First-principles data

Compound  Space group  Case  Theory  Remark  Result  observed
CaLaMnWO<sub>6</sub>  Pc, No. 7  -  r2SCAN+U  -  formation energy per atom -2.87 eV per atom  -
La<sub>2</sub>Ni<sub>2</sub>Ag(061) slab  Cmmm, No. 65  without spin polarization  r²SCAN  -  WF 2.79 eV  -
LaRh3B2  P6/mmm  -  r²SCAN  -  cell volume per atom 13.6 A^3/atom  volume 13.63 Å³/atom (diffraction)
Zr<sub>2</sub>MnFe<sub>3</sub>  R-3m, No. 166  -  r²SCAN  -  maximum magnetic moment on an individual atom 2.88 μ_B; saturation magnetization 0.91 T; magnitude of the spin polarisation P at the Fermi energy 15 %; magnetic energy difference ΔE = E<sub>other</sub> − E<sub>FM</sub> (lowest-energy other order) 88 meV per magnetic atom  -
Bi2OSe2  P4/nmm  -  r²SCAN  -  optical dielectric constant calculated with r2SCAN 16.73  -
Cs<sub>2</sub>IrOCl<sub>5</sub>(213) slab  I4mm, No. 107  -  r²SCAN  -  surface energy σ 0.12 J/m^2  -
Al<sub>2</sub>Te<sub>3</sub> (aluminium telluride)  Cc, No. 9  -  r²SCAN  -  r2SCAN-BTE κ<sub>l</sub> ∥ a at 300 K 3.10 W/mK; lattice contribution to the thermal conductivity along b at 300 K (Boltzmann transport, r2SCAN meta-GGA) 2.68 W/mK; r2SCAN BTE lattice thermal conductivity along c at 300 K 4.24 W/mK; phonon mean free path at 50% cumulative lattice thermal conductivity at 300 K (BTE, r2SCAN) 72.4 nm; lattice contribution to the thermal conductivity at 300 K (directional average, single isotope per element, r2SCAN + BTE) 3.35 W/mK; proportion of heat-carrying phonon scattering due to four-phonon interactions in an r2SCAN BTE calculation at 300 K 11.9 %  -
CsAs<sub>2</sub>Te<sub>4</sub>  P1, No. 1  -  r2SCAN+rVV10 with independent particles and HSE06's gap, where absorption reaches 1 per μm  by direct transitions alone, 0.33 eV above the indirect gap  photon energy at which the absorption coefficient reaches 1 μm⁻¹ 1.44 eV  -
Li<sub>4</sub>Co<sub>3</sub>Fe(PO<sub>4</sub>)<sub>4</sub>  Pm, No. 6  temperature: 300, mass of: Li, mass: 1.0  Boltzmann equation in PET-OMat, on a structure that the potential relaxed and DFT didn't, with Li's mass set to 1  without scattering by spins  MLIP-based phonon thermal conductivity in the b direction at 300 K from Boltzmann transport theory with one element's mass artificially altered 3.83 W/mK; κ<sub>lat</sub>,c (300 K, BTE, ML potential, mass substitution on one element) 2.42 W/mK  -
CaHf<sub>2</sub>Ir<sub>3</sub>  P4/mmm, No. 123  -  r²SCAN  the magnetic order is undecided  maximum magnetic moment on an individual atom 0.08 μ_B; saturation magnetization 0.01 T; magnitude of the spin polarisation P at the Fermi energy 7 %; magnetic energy difference ΔE = E<sub>other</sub> − E<sub>FM</sub> (lowest-energy other order) 0.0 meV per magnetic atom  -
Gd<sub>2</sub>MoO<sub>6</sub>  C2/c, No. 15  -  a symmetry test for piezoelectricity  -  maximum energy harvesting figure of merit e<sub>31</sub>,f²/ε 0.0 GPa; hydrostatic piezoelectric coefficient d<sub>h</sub> 0.0 pC/N; highest piezoelectric charge constant in shear 0.0 pC/N; largest squared coupling factor of the thickness-shear mode 0.0 %  -
Zn2SeS  P-4m2  -  HSE  -  HSE06 lattice thermal conductivity in the a direction at 300 K from the phonon BTE 19.45 W/mK; κ<sub>L</sub> along b at 300 K (BTE, HSE06) 19.45 W/mK; c-axis κ<sub>l</sub> at T = 300 K obtained by solving the BTE at the HSE06 level 16.79 W/mK; HSE06 BTE mean free path Λ<sub>50</sub> at 50% thermal conductivity accumulation at 300 K 272.3 nm; κ<sub>L</sub>,avg (300 K, isotopically pure, BTE, HSE06) 19.48 W/mK; four-phonon scattering fraction for heat-carrying phonons at 300 K (BTE, HSE06) 13.0 %  -
La<sub>3</sub>Co<sub>4</sub>Si<sub>4</sub>  I-43m, No. 217  -  r²SCAN  -  ρ<sub>calc</sub> 6.50 g/cm^3; formation energy with respect to competing phases 45 meV atom⁻¹; E<sub>coh</sub> 5.09 eV per atom; density of states at the Fermi level 0.42 per eV per atom  -
MgSiAsP  I2<sub>1</sub>2<sub>1</sub>2<sub>1</sub>, No. 24  -  r2SCANh  -  net magnetization 0.00 Bohr magnetons per atom  -
La2Pd2O7  Fd-3m  -  HSE  -  computed minimum direct energy gap 2.53 eV; computed E<sub>g</sub> (with SOC) 2.03 eV  -
CaBeO2  P212121  (010) surface  r²SCAN  -  surface energy σ 0.07 J/m^2  -
koutekite (Cu<sub>5</sub>As<sub>2</sub>)  -  -  r²SCAN  -  formation energy per atom 0.05 eV per atom  -
wurtzite cadmium(II) oxide  -  -  Boltzmann equation in r2SCAN  -  wave-like tunneling fraction of the lattice thermal conductivity at 300 K from the Boltzmann transport equation with r2SCAN 0.59 %; anisotropy factor κ<sub>lat</sub>(max)/κ<sub>lat</sub>(min) at T = 300 K from the BTE with the r2SCAN meta-GGA 1.46; minimum principal component of κ<sub>ph</sub>(300 K) from the BTE at the r²SCAN level 11.97 W/mK; mean relative phonon linewidth at 300 K (BTE, r2SCAN) 1.43 %; average lattice thermal conductivity at 300 K (r2SCAN) 13.79 W/mK  -
NiIr3  I4/mmm  -  Meep, on r2SCAN+rVV10  -  wire grid polarizer contrast ratio at 193 nm 10.9 dB; wire grid polarizer transmission (193 nm) 27 %  -
CaAl<sub>2</sub>O<sub>4</sub> (monocalcium aluminate)  P2<sub>1</sub>, No. 4  -  r2SCANh  -  net magnetization 0.00 Bohr magnetons per atom  -
ZrNbN  P4/nmm, No. 129  -  r²SCAN  -  hyperbolic window width ΔE 0.00 eV; metric chroma (C*) 16; CIELAB lightness 77.8; redness (a*) 5; b* color value (+ yellow, − blue) 15; lowest principal plasma energy 4.10 eV  -
NiInSb  F-43m, No. 216  -  DFT-LDA  -  formation energy per atom -0.20 eV per atom  -
Fe<sub>5</sub>Co  P-3m1, No. 164  -  Meep, on r2SCAN  -  wire grid polarizer contrast ratio at 193 nm 6.4 dB; wire grid polarizer transmission (193 nm) 22 %  -
ZrTaRu<sub>2</sub>  P4/mmm, No. 123  -  r²SCAN  -  net magnetization 0.00 Bohr magnetons per atom  -